{"formula": "ordered Sr₀.₅Ca₀.₅CuSi", "sg": "P4mm, tetragonal", "xc": "HSE12s+SOC", "mean atomic volume [Å3/atom]": 21}
{"formula": "KMg₂BO₃Cl₂", "sg": "R32, rhombohedral", "xc": "DFT (r2SCAN)", "mean atomic volume [Å3/atom]": 21}
{"formula": "Ti2GaO", "sg": "R3m", "xc": "r2SCAN+D3(BJ)-ATM", "mean atomic volume [Å3/atom]": 13}
{"formula": "Cu₃SbS₄", "sg": "P4̄3m, cubic", "case": "+1.2% uniaxial strain parallel to [111]", "experimental value": "unstrained Cu3SbS4 (I-42m): volume = 19.49 Å³/atom (diffraction)", "xc": "optB88-vdW", "mean atomic volume [Å3/atom]": 20}
{"formula": "CsSnFBr₂", "sg": "P2₁/m, monoclinic", "case": "external pressure of 1.5 GPa", "xc": "BEEF-vdW", "mean atomic volume [Å3/atom]": 32}
{"formula": "Ti3Mo2Pt", "sg": "P4/mmm", "case": "at 6 GPa", "xc": "TM", "mean atomic volume [Å3/atom]": 15}
{"formula": "Cu2MnI4", "sg": "I-42m", "xc": "DFT (PBEsol)", "mean atomic volume [Å3/atom]": 30}
{"formula": "RuWP₂", "sg": "P6₃/mmc, hexagonal", "xc": "PET-OMat-S (machine-learned potential)", "mean atomic volume [Å3/atom]": 14}
{"formula": "ordered Sc₀.₅In₀.₅N", "sg": "R3̄m, rhombohedral", "case": "external pressure of 9 GPa", "xc": "DFT (r2SCAN)", "mean atomic volume [Å3/atom]": 12}
{"formula": "zinc-blende BP", "sg": "F-43m", "case": "+2% uniaxial strain along [110]", "experimental value": "unstrained BP (F-43m): volume = 11.77 Å³/atom (diffraction)", "xc": "GFN1-xTB (tight binding)", "mean atomic volume [Å3/atom]": 12}
{"formula": "Cu₂HgSnSTe₃", "sg": "Cm, monoclinic", "case": "external pressure of 4.5 GPa", "xc": "HSEsol", "mean atomic volume [Å3/atom]": 25}
{"formula": "Nd2BiO2", "sg": "I4/mmm", "xc": "HSEsol", "mean atomic volume [Å3/atom]": 22}
{"formula": "In3GaSe3S", "sg": "Cm", "case": "+0.5% uniaxial strain along [001]", "xc": "HSE06+D3(BJ)", "mean atomic volume [Å3/atom]": 26}
{"formula": "ordered Mg₀.₈Zn₀.₂S", "sg": "I4̄m2, tetragonal", "xc": "DFT (PBEsol)", "mean atomic volume [Å3/atom]": 22}
{"formula": "Sr₃AlO₄F", "sg": "I4/mcm, tetragonal", "xc": "DFT (PBEsol)", "mean atomic volume [Å3/atom]": 14}
{"formula": "15R-ZnS", "experimental value": "volume = 19.85 Å³/atom (15-layer polytype, diffraction)", "xc": "MACE-MPA-0 (machine-learned potential)", "mean atomic volume [Å3/atom]": 20}